{"formula": "SnWO5", "sg": "Pm, No. 6", "case": "biaxially strained by -0.75% in the (001) plane", "xc": "HSE06@PBE", "calculated E_gap [eV]": 2.20}
{"formula": "Sc2O3 (scandium oxide)", "sg": "P42/mcm, No. 132", "expt.": "Sc2O3 (cubic, Ia-3): band gap 6.0 eV", "xc": "PBEsol", "calculated E_gap [eV]": 0.46}
{"formula": "In2GaAlO6", "sg": "P-6m2, No. 187", "case": "biaxially strained by -2.25% in the (0001) plane", "xc": "PBE0@PBE", "calculated E_gap [eV]": 4.09}
{"formula": "ordered Ta1.5Nb0.5O5", "sg": "Pm, No. 6", "case": "biaxially strained by +2% in the (001) plane", "xc": "GLLB-SC", "calculated E_gap [eV]": 4.46}
{"formula": "Ge2SbAsTe5", "sg": "P3m1, No. 156", "xc": "HSE06@PBE", "calculated E_gap [eV]": 0.39}
{"formula": "IrCuAl3", "sg": "P3m1", "case": "-3.6% biaxial strain in the (10-10) plane, other dimensions held", "xc": "PBE", "calculated E_gap [eV]": 0.00}
{"formula": "CuPt-ordered InP0.5As0.5", "sg": "R3m, No. 160", "case": "biaxially strained by +2% in the (0001) plane", "xc": "PBE", "remark": "doubtful: the gap is so narrow that the bands may be crossed or inverted", "calculated E_gap [eV]": 0.03}
{"formula": "HfGeO4", "sg": "P-4m2", "xc": "r2SCANh", "calculated E_gap [eV]": 2.39}
{"formula": "Cr4ZnGeC2", "sg": "P-6m2, No. 187", "xc": "LDA", "calculated E_gap [eV]": 0.00}
{"formula": "beta-gallium selenide", "expt.": "band gap 2.0 eV", "xc": "GW (G0W0@PBE)", "calculated E_gap [eV]": 1.79}
{"formula": "ordered InSe0.75S0.25", "sg": "R3m, No. 160", "case": "(0001) biaxial strain, ε_∥ = -2.4%, ε_⊥ = 0", "xc": "PBE+D3", "calculated E_gap [eV]": 0.55}
{"formula": "ZrTiO4", "sg": "C2/m", "expt.": "ZrTiO4 (alloy, Pbcn): band gap 3.65 eV (diffuse reflectance at room temperature)", "xc": "PBEsol", "calculated E_gap [eV]": 2.60}
{"formula": "CuAu-ordered InGaP2", "sg": "P-4m2", "expt.": "InGaP2 (phase not stated): band gap 1.8 eV", "xc": "HSE06@PBE", "calculated E_gap [eV]": 1.75}
{"formula": "wurtzite cadmium sulfide", "sg": "P63mc, No. 186", "case": "under uniaxial strain of -1% in the [11-20] direction", "expt.": "unstrained CdS (wurtzite, P63mc): band gap 2.41 eV (300 K)", "xc": "HSE06@PBE", "calculated E_gap [eV]": 2.10}
{"formula": "alpha-tin", "sg": "Fd-3m, No. 227", "expt.": "band gap 0.0 eV (α, 300 K)", "xc": "revTPSS", "calculated E_gap [eV]": 0.00}
{"formula": "ZnIn2Se4", "sg": "Fd-3m", "expt.": "ZnIn2Se4 (defect chalcopyrite, I-4): band gap 1.82 eV (photoelectric)", "xc": "PBEsol", "calculated E_gap [eV]": 0.19}
{"formula": "ordered CdSe0.2Te0.8", "sg": "R3m, No. 160", "case": "biaxially strained by -1.6% in the (0001) plane", "expt.": "unstrained CdSe0.2Te0.8 (alloy, F-43m): band gap 1.43 eV (photoluminescence)", "xc": "PBEsol", "calculated E_gap [eV]": 0.30}
{"formula": "FeAlO3", "sg": "R32", "xc": "HSE03", "calculated E_gap [eV]": 3.62}
{"formula": "MgZn2O3", "sg": "Imm2", "case": "+2% biaxial strain in the (001) plane", "expt.": "MgZn2O3 (alloy, P63mc): band gap 3.99 eV (film, optical transmission)", "xc": "WC", "calculated E_gap [eV]": 1.33}
{"formula": "Zr5Al2C3", "sg": "R-3m, No. 166", "xc": "optB88-vdW", "calculated E_gap [eV]": 0.00}
{"formula": "Al3P2As", "sg": "P3m1, No. 156", "case": "biaxially strained by +0.8% in the (0001) plane", "xc": "PBE0@PBE", "calculated E_gap [eV]": 2.77}
{"formula": "LiInTe2 (lithium indium telluride)", "sg": "P-4m2, No. 115", "expt.": "LiInTe2 (tetragonal, I-42d): band gap 1.5 eV (direct)", "xc": "HSEsol", "calculated E_gap [eV]": 1.44}
{"formula": "SnMgTe2", "sg": "P-6m2, No. 187", "xc": "rev-vdW-DF2", "calculated E_gap [eV]": 0.00}
{"formula": "Hf2SiN4", "sg": "R3m, No. 160", "xc": "PBE", "remark": "doubtful: the gap is so narrow that the bands may be crossed or inverted", "calculated E_gap [eV]": 0.10}